Calculated properties

compound	space group	case	lab value	functional	remark	result
C5Mo6	C2/m	-	-	WC	-	E_form -0.05 eV/atom
WSSe	-	sheet, +0.75% uniaxial strain along a shortest lattice vector	-	DFT-PBEsol	-	energy relative to the unstrained structure 0.622 meV/atom; in-plane uniaxial stress (+ tensile, − compressive) 0.997 N/m
BaMnSb2	I4/mmm	[110] axis strained uniaxially by -0.75%	BaMnSb2 (I4/mmm): ordered moment 3.95 μB (for Mn, at 4 K, by neutron diffraction, on a single crystal)	AM05	-	highest spin magnetic moment among all atomic sites 4.065 μB
Ge4Ni3Pd	Pm	-	-	SevenNet-0 (machine-learned potential)	-	average volume per atom 14.4 Å3/atom
AlGa3In2Sb6	Pmm2	biaxially strained by -1.2% in the (100) plane	-	PET-MAD-S 1.6 (machine-learned potential)	-	average volume per atom 30.5 Å3/atom
NiPS3	C2/m	[010] axis strained uniaxially by +1.2%	unstrained NiPS3 (monoclinic layered honeycomb, C2/m): ordered moment 1.05 μB (for Ni, quoted from earlier experiment)	PBE+D3(BJ)	not the ground state	mean density of states in a window of roughly ±0.2 eV centred on E_F 0.290 states/eV per atom; DOS spin polarization near E_F -1.05 %; highest spin magnetic moment among all atomic sites 1.191 μB; energy relative to the unstrained structure 0.972 meV/atom; σ (uniaxial, tension positive) 1.538 GPa
Si5Sn	I-4m2	fixed GeSi5 cell	-	PET-OMat-S (machine-learned potential)	-	Hill shear modulus 45.80 GPa; VRH-averaged elastic modulus E 120.0 GPa; stiffness matrix element C11 174.7 GPa; stiffness matrix element C12 57.88 GPa; stiffness matrix element C13 83.17 GPa; stiffness matrix element C33 146.0 GPa
CsCl-type ITl	-	-	ITl (Cmcm): band gap 2.8 eV	HSE06@PBE	-	computed smallest direct gap 2.472 eV
GeNiTi	Pnma	biaxially strained by -1.2% in the (010) plane	-	PET-OMAD-S (machine-learned potential)	-	average volume per atom 13.3 Å3/atom
NiAs-type MnSe	-	[1-100] axis strained uniaxially by +1%	-	DFT-r2SCAN	-	magnetic moment per atom 0.00 μB/atom
Mg2ZnO3	I4/mmm	+0.8% uniaxial strain along [100]	-	PBE0@PBE	-	computed band-gap energy 5.04 eV
2H-BaMnO3	P63/mmc	-	-	DFT-r2SCAN	-	lowest optical-branch frequency at the BZ center (negative for an imaginary mode) 24.01 1/cm
B2FePt	Amm2	fixed FeNiB2 cell	-	DFT-PBEsol	-	magnetic moment per atom 0.16 μB/atom
AsIn6P3Sb2	Pm	-	-	DFT-PBEsol	-	E_form -0.12 eV/atom
F6TaZr	Fm-3m	-	-	DFT-PBE	-	E_form -2.86 eV/atom
cuprite (Cu2O)	-	biaxially strained by +0.8% in the (110) plane	unstrained Cu2O (Pn-3m): volume 12.97 Å³/atom (diffraction)	PET-MAD-S 1.6 (machine-learned potential)	-	average volume per atom 12.7 Å3/atom
2H-CuScO2	P63/mmc	-	a = 3.223, c = 11.413 Å	DFT-PBEsol	-	a 3.207 angstrom; cell length c 11.32 angstrom; theoretical density 4.627 g/cm3; average distance from each atom to its closest neighbor 1.890 angstrom
ordered Hg0.5Zn0.5Se	P3m1	biaxially strained by +2% in the (0001) plane, cell otherwise fixed	-	DFT-r2SCAN	-	average distance from each atom to its closest neighbor 2.558 angstrom; shortest Se–neighbor distance in the first coordination shell 2.464 angstrom; maximum distance from Se to its first-shell neighbors 2.681 angstrom
ordered Zr0.5Ti0.5O2	P-4m2	pressure: 2 GPa	-	mBJ	doubtful	directionally averaged hole effective mass (harmonic mean) 1.504 mₑ
CaF2	Pnma	[010] axis strained uniaxially by -1%	-	PBEsol+D3(BJ)	-	average electron effective mass 0.54 mₑ
TaNbMn2Ru4	R-3m	-2% biaxial strain in the (0001) plane	-	DFT-PBE	-	a 4.293 angstrom; cell length c 21.81 angstrom; theoretical density 11.28 g/cm3; average distance from each atom to its closest neighbor 2.639 angstrom; shortest Ru–neighbor distance in the first coordination shell 2.637 angstrom; maximum distance from Ru to its first-shell neighbors 2.731 angstrom
BN3ScY	Imm2	-	-	rSCAN	-	directionally averaged hole effective mass (harmonic mean) 1.200 mₑ
F6FeNiRb	C2/c	-	-	PBE+U	-	a 10.43 angstrom; unit-cell parameter b 10.44 angstrom; cell length c 7.293 angstrom; angle between the a and c axes of the conventional cell 134.4 °
CoFeLa2O6	P4/mmm	-	-	vdW-DF-cx	doubtful: it includes the strain energy of another functional's geometry	E_form -2.60 eV/atom
CrO4Ru	Pc	-	-	PBE+U	-	a 4.451 angstrom; unit-cell parameter b 5.604 angstrom; cell length c 5.081 angstrom; angle between the a and c axes of the conventional cell 91.20 °
NbOTe	Cmmm	-	-	PET-OMat-S (machine-learned potential)	without LO-TO splitting	ω_max(Γ) 480 1/cm
TaSe2	-	sheet	-	optB88-vdW	without LO-TO splitting	ω_max(Γ) 251 1/cm
ordered In0.5Ga0.5Se	P-3m1	biaxially strained by -1.2% in the (0001) plane	-	HSEsol	-	computed smallest direct gap 1.379 eV
CN3Sc4	Pm-3m	-	-	DFT (LDA)	-	E_form -1.84 eV/atom
Cd4SSe2Te	Pm	+0.75% biaxial strain in the (010) plane	-	DFT-PBEsol	-	average volume per atom 28.8 Å3/atom
Ca2SnGeF8	P4mm	-	-	PET-MAD-S 1.6 (machine-learned potential)	doubtful: it includes the strain energy of another functional's geometry	E_form -3.19 eV/atom
BaSrTi2O6	Fm-3m	-	-	rSCAN	-	average volume per atom 12.3 Å3/atom